Computed values

| Crystal | Space group | Case | Functional | Remark | Result | measured |
|---|---|---|---|---|---|---|
| Be2SnPbPAs3 | P1 | - | r²SCAN | - | ΔHf -0.19 eV per atom | - |
| niobium diarsenide (NbAs2) | C2/m | -3% biaxial strain parallel to (100) | PBEsol | - | cell volume per atom 17.0 Å3/atom | unstrained NbAs2 (C2/m): volume 18.01 Å³/atom (295 K, diffraction) |
| ordered NbAs0.4P0.6 | P-6m2 | - | PBEsol | doubtful | 300 K lattice-scattering resistivity in the basal plane 33.87 micro-ohm cm; c-axis electron-phonon resistivity at 300 K 14.84 micro-ohm cm; e-ph coupling constant 0.086; average distance an electron travels between collisions at 300 K 20.83 nm | - |
| Al1 B1 N2 | Pmc2_1 | -3.6% biaxial strain parallel to (100) | PET-OMat-S (machine-learned potential) | - | cell volume per atom 7.8 Å3/atom | - |
| Ag1 In3 La2 | P3m1 | under 1.5 GPa pressure | HSE06 | - | min. optical phonon freq. at Γ (imag. as negative) 77.91 cm⁻¹ | - |
| Mg3 Pd2 Pt1 | P4/mmm | - | MACE-MPA-0 (machine-learned potential) | doubtful: it relaxed to a cell whose proportions differ from the given one's by over 8% | bulk modulus K 96 GPa | - |
| I2 Se2 Sn3 | C2/m | - | LDA | doubtful: it relaxed to a cell whose proportions differ from the given one's by over 8% | cell volume per atom 32.3 Å3/atom | - |
| Cl6 Mg1 Tl1 Y1 | P312 | - | r2SCAN+SOC | - | theoretical electronic band gap 4.50 eV | - |
| In4 Ni1 Pd3 | Im-3m | - | SCAN | - | average DOS within approximately ±0.4 eV of the Fermi level 0.368 states/eV per atom | - |
| ordered Mg0.25Cd0.5Zn0.25S | R3m | - | r²SCAN | - | effective mass of electrons 0.19 mₑ | - |
| ordered Mg0.25Zn0.75Te | P3m1 | - | PBEsol | - | cell volume per atom 29.2 Å3/atom | - |
| Y2Co2RhGe | C2/m | - | PET-OMat-S (machine-learned potential) | - | cell volume per atom 16.6 Å3/atom | - |
| LiInO2 | I41/amd | - | r²SCAN | - | effective mass of electrons 0.31 mₑ | - |
| CaCu2GeS4 | I222 | - | evGW0@r2SCAN | - | theoretical electronic band gap 2.28 eV | - |
| ordered Mg0.5Zn0.5S0.5Se0.5 | R3m | under 1 GPa pressure | r²SCAN | - | ε(0) 7.8 | - |
| C6 Cr1 Mo1 Si4 | P3m1 | - | PBEsol | - | cell volume per atom 10.8 Å3/atom | - |
| Hg4CdSe2Te3 | Imm2 | -1% biaxial strain in the (010) plane | PBEsol | without LO-TO splitting | highest-frequency Γ mode without LO–TO splitting 176 cm⁻¹ | - |
| Ni1 Sr1 | P6_3/mmc | - | SevenNet-0 (machine-learned potential) | - | cell volume per atom 24.9 Å3/atom | - |
| Au1 V8 | I4/mmm | -1% biaxial strain parallel to (001) | HSE06 | - | cell volume per atom 13.3 Å3/atom | - |
| CN | Pnnm | +1% uniaxial strain along [010] | HSE06 | - | min. optical phonon freq. at Γ (imag. as negative) 303.9 cm⁻¹ | - |
| zinc-blende beryllium selenide | - | - | HSE06+D3(BJ) | - | theoretical Eg (direct) 5.528 eV | smallest direct gap 5.5 eV (zincblende, direct gap at zone centre) |
| t-hafnia | - | sheared by +1.8% between the [001] and [110] axes | LDA | - | elastic strain energy 0.393 meV atom⁻¹; τ 0.675 GPa | - |
| In3 Ru6 Ta1 Zr2 | Cmmm | - | PBEsol | - | bulk modulus K 203 GPa | - |
| Al5 As1 Bi2 P2 | C2 | - | HSE06 | doubtful | effective mass of electrons 0.30 mₑ | - |